Within LDA (VWN), Mo1 S2 Te2 Zr1 [#187] is found to have a DOS near EF (about ±0.2 eV) of 0.620 states/eV per atom and a largest atomic spin magnetic moment of 0.000 Bohr magnetons.

Within PBEsol, S3 Te4 Zn7 [#44] (remark: doubtful) is found to have an εs of 11.

Within rVV10, S2 Se3 Sn3 Te1 [#1] is found to have a bulk modulus K of 34 GPa.

Within TPSS, Co2 Cu1 Hf1 [#123] is found to have a cell volume per atom of 13 Å³/atom.

Within SevenNet-l3i5 (machine-learned potential), Cd1 P3 Sb1 Sn2 Zn1 [#1] (under 8 GPa) is found to have a cell volume per atom of 24 Å³/atom.

Within HSE06+BSE, CsKWO2F4 [Cm] is found to have an Eb^exc of the direct-exciton ground state of 3.270 eV.

Within HSE06, TlCu3O2 [P2] is found to have a theoretical min. direct gap of 0.812 eV.

TiSnS4 [P3m1] was studied in rVV10, where its reciprocal of the direction-averaged inverse hole effective mass equals 0.798 m₀.

Ag1 Mo1 Pt2 [#123] was studied in MACE-MPA-0 (machine-learned potential), where its formation energy equals -0.2 eV/atom.

Within r²SCAN, Pd2 Pt1 [#63] is found to have a cell volume per atom of 15 Å³/atom.

Within LDA, Au1 Ga1 Ni2 [#65] is found to have a DOS near EF (about ±0.2 eV) of 0.553 states/eV per atom and an average band velocity magnitude at EF of 4.108 10⁵ m/s.

Ti2CuAl9 [P-3m1] was studied in HSE12s, where its min. optical phonon freq. at Γ (imag. as negative) equals 39.78 1/cm.

Within HSE06, Ba3 P4 Zn2 [#12] is found to have a Debye temperature ΘD from the average sound velocity of 287.7 K.

Within MACE-MPA-0 (machine-learned potential), Hf2 N4 Nb1 Ti1 [#10] is found to have a formation energy of -1.6 eV/atom.

pucherite (BiVO₄) was studied in PBEsol (remark: without LO-TO splitting), where its highest Γ-point phonon frequency equals 872 1/cm. When BiVO4 (monoclinic scheelite (clinobisvanite), C2/c) is measured, the highest zone-centre phonon is 826 cm⁻¹ (powder, Raman spectroscopy).

Within PET-OMAD-S (machine-learned potential), Bi1 Hf2 Sb1 Zn2 [#74] is found to have a formation energy of -0.3 eV/atom.

Within DD-r²SCANH, Zn4SSe3 [P-43m] is found to have a theoretical min. direct gap of 2.870 eV.

Within optB88-vdW, Ga2 Se1 Te1 [#160] ((0001) plane strained biaxially by +1.5%) is found to have a cell volume per atom of 29 Å³/atom.

Within PBEsol, Al1 Cd2 Na1 Se4 [#82] (under 2 GPa) (remark: without LO-TO splitting) is found to have a highest Γ-point phonon frequency of 365 1/cm.

Cd2 Mg1 S6 Zn3 [#1] was studied in r²SCAN+D3(BJ), where its formation energy equals -1.1 eV/atom.

As2 Be1 Cs4 [#166] was studied in HSE06, where its theoretical min. direct gap equals 1.783 eV.

CaNb2O6 [C2/m] (+1% biaxial strain in the (001) plane) was studied in MACE-MPA-0 (machine-learned potential), where its strain energy Es equals 1.760 meV atom⁻¹ and its mean in-plane stress σ∥ (positive = tensile) equals 1.954 GPa.

Within PBEsol, As2 Ba1 Ni2 [#164] is found to have a cell volume per atom of 20 Å³/atom.

Al7 As3 P4 [#160] was studied in r²SCAN (remark: without LO-TO splitting), where its highest Γ-point phonon frequency equals 473 1/cm.